First-principles data

With DFT (r2SCAN), we obtain for orthorhombic Y<sub>9</sub>ZnGa<sub>2</sub> in Cmmm a transverse wave speed c<sub>T</sub> in a polycrystalline solid of 2.440 km/s and a Debye characteristic temperature from elastic data of 264.3 K.
With DFT (r2SCAN), we obtain for the (10-10) surface plane of trigonal Co<sub>2</sub>AuCuSn<sub>4</sub> in P-3m1 (7.0 Å film) a specific surface energy of 1.1 J/m^2.
Calculations on orthorhombic KP in P2<sub>1</sub>2<sub>1</sub>2<sub>1</sub> with hybrid DFT (HSE06) yield an a-axis length of 6.020 angstrom, a lattice constant b of 6.587 angstrom and a lattice parameter c of 11.39 angstrom. As measured, KP (P212121) has a = 6.016, b = 6.5, c = 11.288 Å (diffraction, on the paper's own axes).
Calculations on platinum on the aluminum site in alpha-Al<sub>2</sub>O<sub>3</sub> (1 in 16) with hybrid DFT (HSE06) yield a computed maximum gap around the Fermi energy of 2.535 eV, a computed electronic gap between occupied and empty levels of 1.661 eV, a total spin moment m<sub>s</sub> of the cell of 1 μB and a max. atomic spin moment m<sub>s</sub> of 0.599 μB. In experiments on undoped Al2O3 (α, R-3c), the band gap is 8.8 eV (direct).
With DFT-PBEsol, we obtain for LuNi4Cd in F-43m a density of states N(E) averaged over approximately E<sub>F</sub> ± 0.4 eV of 0.859 states/eV per atom.
Calculations on gallium on the zinc site in cubic HfZrZn<sub>4</sub> in F-43m (1 in 16) with hybrid DFT (HSE06) yield a density of states N(E) averaged over approximately E<sub>F</sub> ± 0.4 eV of 0.808 states/eV per atom.
Calculations on the (010) surface plane of monoclinic MgCuInTe<sub>3</sub> in Cm (6.6 Å film) with hybrid DFT (HSE06) yield an ionization energy of 5.5 eV.
With r2SCAN+rVV10, we obtain for aluminum on the iron site in triclinic Cs<sub>4</sub>FeO<sub>3</sub> in P-1 (1 in 4) (remark: doubtful: it includes the strain energy of another functional's geometry) a ΔE<sub>sub</sub> of -2.2 eV.
With MS-B86bl, we obtain for tetragonal Sr<sub>2</sub>IrO<sub>4</sub> in I4/mmm a density of states N(E) averaged over approximately E<sub>F</sub> ± 0.4 eV of 0.386 states/eV per atom, an electron spin polarization in an energy window around E<sub>F</sub> of -15.12 % and a max. atomic spin moment m<sub>s</sub> of 0.428 μB. Measurements on Sr2IrO4 (single-layer Ruddlesden-Popper, tetragonal, I41/acd) find an ordered moment of 0.29 μB (for Ir, neutron powder diffraction).
With DFT-PBEsol, we obtain for a neutral K vacancy in K2TeBr4I2 in I4/m (36-atom cell) (remark: doubtful) a total spin moment m<sub>s</sub> of the cell of 0.000 μB and a max. atomic spin moment m<sub>s</sub> of 0.000 μB.
Calculations on the (100) surface plane of monoclinic PtTe<sub>5</sub> in P2/m (5.1 Å film) with DFT-PBEsol yield a work function φ of 4.9 eV.
With DFT (r2SCAN), we obtain for boron on the carbon site (next to 3 Ta and 3 V) in rhombohedral TiTa<sub>2</sub>VC<sub>3</sub> in R3m (1 in 12) a ΔE<sub>sub</sub> of 0.5 eV.
Calculations on the (100) surface plane of monoclinic Tl<sub>2</sub>PdHgCl<sub>6</sub> in C2/m (10.3 Å film) with DFT (r2SCAN) yield a specific surface energy of 0.1 J/m^2.
With DFT-PBEsol, we obtain for a neutral copper antisite on the cobalt site in rhombohedral CuCo<sub>3</sub>Ni<sub>2</sub>S<sub>8</sub> in R3m (28-atom cell) a density of states N(E) averaged over approximately E<sub>F</sub> ± 0.4 eV of 0.552 states/eV per atom.
With DFT-PBEsol, we obtain for triclinic SrSbH in P1 a V/N of 24 Å^3/atom.
Calculations on the (010) surface of Al4CO4 in Cmc21 (8.6 Å film) with DFT (r2SCAN) yield an electron affinity of 4.9 eV.
With DFT (r2SCAN), we obtain for the (110) surface of MgHfZn2 in Fm-3m (9.1 Å film) an average nearest-neighbor distance ⟨d<sub>NN</sub>⟩ of 2.767 angstrom, an extent of the slab's atomic coordinates along the surface normal of 7.285 angstrom and a shortest interatomic contact of 2.720 angstrom.
Calculations on the (001) surface plane of tetragonal HfZrGa<sub>2</sub> in I-4m2 (10.1 Å film) with DFT (r2SCAN) yield a work function φ of 3.1 eV.
With MS0, we obtain for hexagonal LaCmCl<sub>6</sub> in P-6 a formation enthalpy of -2.4 eV per atom.
With PET-OMat-S (machine-learned potential), we obtain for monoclinic SrPt<sub>4</sub>Sb<sub>4</sub>P<sub>2</sub> in Cc a compression modulus of 101 GPa.
Calculations on CuInSTe in Cc with DFT-PBEsol yield a formation enthalpy of -0.3 eV per atom.
With OFR2, we obtain for a neutral magnesium monovacancy (site 3 of 3) in orthorhombic Mg<sub>3</sub>PdCu in Cmcm (30-atom cell, from the pure elements) (remark: doubtful: it includes the strain energy of another functional's geometry) a formation energy of 1.6 eV.
Calculations on antimony on the germanium site in cubic V<sub>4</sub>GeSe<sub>8</sub> in F-43m (1 in 4) with hybrid DFT (HSE06) yield a total spin moment m<sub>s</sub> of the cell of 29.01 μB and a max. atomic spin moment m<sub>s</sub> of 2.015 μB.
With HISS, we obtain for a (110) film of Rh5Ni (about 8 Å thick ({100} on the underlying cubic axes), with Co for the outermost Ni) a density of states N(E) averaged over approximately E<sub>F</sub> ± 0.2 eV of 0.321 states/eV per atom, an electron spin polarization in an energy window around E<sub>F</sub> of -56.68 % and a max. atomic spin moment m<sub>s</sub> of 2.215 μB.
With hybrid DFT (HSE06), we obtain for the (100) surface of BaSrZnP2 in Cmc21 (8.5 Å film) a computed lowest direct bandgap of 1.266 eV.
With rVV10, we obtain for a neutral bromine monovacancy (next to 3 Fe) in rhombohedral MnFeBr<sub>4</sub> in R-3m (24-atom cell) an electron spin polarization in an energy window around E<sub>F</sub> of -98.97 %, a total spin moment m<sub>s</sub> of the cell of 35 μB and a max. atomic spin moment m<sub>s</sub> of 4.508 μB.
With DFT (r2SCAN), we obtain for a neutral antimony monovacancy (site 1 of 2) in monoclinic Sc<sub>6</sub>AsP<sub>2</sub>Sb<sub>3</sub> in C2/m (36-atom cell) a density of states N(E) averaged over approximately E<sub>F</sub> ± 0.4 eV of 0.304 states/eV per atom.
Calculations on tetragonal In<sub>4</sub>PAs<sub>2</sub>Sb in I-42m with DFT-PBEsol yield a V/N of 29 Å^3/atom.
With AM05, we obtain for a neutral barium monovacancy in tetragonal BaMg<sub>2</sub>P<sub>2</sub> in I4/mmm (45-atom cell, from the pure elements) (remark: doubtful: it includes the strain energy of another functional's geometry) a formation energy of 4.5 eV.
With DFT (r2SCAN), we obtain for a neutral Ge vacancy (next to 1 Ge, 4 Si and 5 W) in W3MoGe4Si4 in P4mm (48-atom cell) a mean outward NN displacement Δr around the defect of -0.050 angstrom and a maximum host-atom displacement of 0.220 angstrom.
With hybrid DFT (HSE06), we obtain for Br substituting for Te in Zr6RuTe2 in P31m (1 in 6) a ΔE<sub>sub</sub> of 1.9 eV.
Calculations on tetragonal Ba<sub>2</sub>MgSi<sub>2</sub>O<sub>7</sub> in P-42<sub>1</sub>m with LMBJ yield a CBM effective mass of 0.63 m_e.